DFT results

Formula	Symmetry	System	Method	Remark	Result	lab value
orthorhombic Pd<sub>3</sub>Nb<sub>2</sub>Se<sub>8</sub>	Pbam, no. 55	-	optB88-vdW	-	E<sub>f</sub> -0.6 eV per atom	-
orthorhombic MgZnSn<sub>4</sub>O<sub>10</sub>	Amm2, no. 38	-	rigid-ion Morse (force field)	-	lowest optical phonon frequency at Γ (imaginary shown as negative) 60.49 cm⁻¹	-
AgCu	P3m1	-1.5% biaxial strain in the (11-20) plane	r2SCAN	-	cell length a 2.750 Å; lattice parameter c 8.671 Å; ρ 9.867 g/cc; mean NN distance 2.581 Å; minimum first-shell distance around Cu 2.470 Å; maximum distance from Cu to its first-shell neighbors 2.817 Å	unstrained AgCu (amorphous): density 9.75 g/cm³ (metallic glass)
ZrV4C3	P63/mmc	at 5 GPa	PET-OMat-S (machine-learned potential)	-	average volume per atom 11 Å^3/atom	-
cubic ZnCo<sub>3</sub>C	Pm-3m, no. 221	moments aligned ferromagnetically	PBE	-	magnetization M 0.2 μB/atom	-
orthorhombic AlTaO<sub>4</sub> (aluminum tantalate)	Cmc2<sub>1</sub>, no. 36	cell parameters taken from ScTaO<sub>4</sub>	PBEsol	-	calculated band gap 3.5 eV	-
trigonal WMoSeTe<sub>3</sub>	P3m1, no. 156	(0001) biaxial strain, ε = -0.8%	PBEsol	-	calculated band gap 0.7 eV	-
Ge3Si5	P3m1	-1% biaxial strain in the (0001) plane	GW (G0W0@PBE)	-	calculated lowest direct bandgap 1.351 eV	-
tetragonal Fe (iron)	I4/mmm, no. 139	(001) biaxial strain, ε = -1%	MACE-MPA-0 (machine-learned potential)	-	average volume per atom 10 Å^3/atom	unstrained Fe (Im-3m): volume 11.70 Å³/atom (8 K, diffraction)
rhombohedral LaLuAl<sub>2</sub>O<sub>6</sub>	R32, no. 155	-	PBE	-	cell length a 5.351 Å; lattice parameter c 12.97 Å; ρ 7.184 g/cc; mean NN distance 1.997 Å	-
rhombohedral antimony	-	(0001)-plane biaxial strain: +2%, cell clamped out of plane	SevenNet-0 (machine-learned potential)	without LO-TO splitting	top zone-centre optical mode 131 cm⁻¹	unstrained Sb (rhombohedral beta-antimony, R-3m): highest zone-centre phonon 150.1 cm⁻¹ (Raman microscopy)
Ga2AsI	P3m1	on the lattice of Ga2PI	rev-vdW-DF2	doubtful	density of states within about 0.4 eV of the Fermi energy 0.212 states/eV per atom	-
Hf2TiSiO8	I-4m2	+2% biaxial strain in the (001) plane	HSE06	-	calculated lowest direct bandgap 5.708 eV	-
cubic Li<sub>2</sub>LuInI<sub>6</sub>	Fm-3m, no. 225	-	HSE06	-	calculated band gap 2.3 eV	-
monoclinic PbSi<sub>2</sub>N<sub>4</sub>	Pm, no. 6	-	LDA	-	calculated lowest direct bandgap 0.779 eV	-
PtMn	R-3m	-	r2SCAN	not the ground state	bulk elastic modulus 168 GPa	-
orthorhombic MnFeCo<sub>3</sub>Pd<sub>3</sub>	Pmmm, no. 47	-	PBE	-	density of states within about 0.2 eV of the Fermi energy 1.120 states/eV per atom; DOS spin polarization near E<sub>F</sub> -18.32 %; maximum local spin moment 2.997 μB	-
tetragonal Sr<sub>2</sub>RuNbO<sub>6</sub>	I4/m, no. 87	(001) biaxial strain, ε = +0.75%	PBEsol	-	average volume per atom 12 Å^3/atom	-
tetragonal InAlSb<sub>2</sub>	P-4m2, no. 115	(110)-plane biaxial strain: +2%, cell clamped out of plane	revTPSS	-	orientationally averaged effective hole mass (harmonic average) 0.070 m0; strain energy 7.509 meV atom⁻¹; average in-plane stress (tensile positive) 1.929 GPa	-
monoclinic CoPdGe<sub>2</sub>	P2<sub>1</sub>, no. 4	-	PET-OMat-S (machine-learned potential)	without LO-TO splitting	top zone-centre optical mode 241 cm⁻¹	-
orthorhombic HfGeTi<sub>2</sub>O<sub>8</sub>	Pmm2, no. 25	shear strain of +2.25% between the [010] and [001] directions	PET-OMAD-S+D3(BJ) (machine-learned potential)	doubtful: it relaxed to a cell whose proportions differ from the given one's by over 8%	strain energy -10.34 meV atom⁻¹; σ<sub>shear</sub> 3.136 GPa	-
trigonal Cd<sub>3</sub>Hg<sub>3</sub>Be<sub>5</sub>ZnS<sub>12</sub>	P31m, no. 157	(0001) biaxial strain, ε = -3%	r2SCAN	-	average volume per atom 19 Å^3/atom	-
zincblende SiSn	-	-	PBE	-	ρ 4.382 g/cc; mean NN distance 2.624 Å; cell length a 6.060 Å; minimum distance from Sn to any other atom 2.624 Å	-
Al2SeS	P-6m2	-	optB88-vdW	doubtful: it includes the strain energy of another functional's geometry	E<sub>f</sub> -0.9 eV per atom	-